How well do first-principles methods describe Ag2PSe3 (P212121)?

Volume
- calculated, r2SCAN: 23.14 Å³/atom
- expt.: 22.54 Å³/atom (diffraction)